First-principles data

| crystal | symmetry | functional | formation energy [eV/atom] | observed |
|---|---|---|---|---|
| tetragonal SiS2 | I-42d, #122 | WC | -0.70 | SiS2 (Ibam): formation enthalpy -250 kJ/mol (298 K, thermochemical tables) |